Simulation summary

When Ag8BAs7Se16 (space group P-1, #2) is calculated with r2SCANh, the calculated band gap is 1.1 eV.
We ran evGW0 on KLaSi(CN2)4 (space group P2_12_12, #18) and found that its calculated band gap is 7.4 eV.
We ran r2SCANh on Ge7MoTe16 (space group C2, #5) and found that its calculated band gap is 0.7 eV.
When La3SbO7 (space group Cmcm) is calculated with HSE06, the calculated band gap is 4.7 eV.
We ran B3LYP on Ba8Sr7Bi8In8ZrO48 (space group P1) and found that its calculated band gap is 1.1 eV.
As measured, MgSnO3 (phase not stated) has an optical gap of 3.38 eV (film, direct allowed, spray-deposited from 1:1 Mg:Sn solution, annealed at 500 C, Tauc plot). We ran DD-r2SCANH with spin-orbit coupling on ilmenite MgSnO3 and found that its calculated band gap is 5.9 eV.
We ran HSE06 on double perovskite Sr2SmNbO6 (remark: 4f levels left out) and found that its calculated band gap is 4.8 eV.
We ran r2SCAN+rVV10 on TiSi2O6 (space group C2/c, #15) and found that its calculated band gap is 4.8 eV.
When VSi7As8S8 (space group P1, #1) is calculated with HSE06, the calculated band gap is 1.4 eV.
When anticotunnite Cs2Se is calculated with r2SCAN+rVV10, the calculated band gap is 2.5 eV.
When BaPd3S4 (space group Pm-3n) is calculated with HSE06, the calculated band gap is 0.0 eV.
When ScAsTe (space group Pnma, #62) is calculated with HSE06, the calculated band gap is 0.6 eV.
When Li2BaSe2 (lithium barium selenide) (space group P-3m1, #164) is calculated with r2SCAN, the calculated band gap is 2.9 eV.
When CaZn7Ta8O28 (space group C2) is calculated with r2SCANh, the calculated band gap is 4.9 eV.
When Bi12SnO20 (I23) is measured, the band gap is 2.86 eV (powder, 295 K, diffuse reflectance). When Bi12SnO20 (bismuth tin oxide) (space group I23, #197) is calculated with HSE06, the calculated band gap is 3.5 eV.
When Cd8GeSi8Sb15 (space group C2, #5) is calculated with HSEsol, the calculated band gap is 0.0 eV.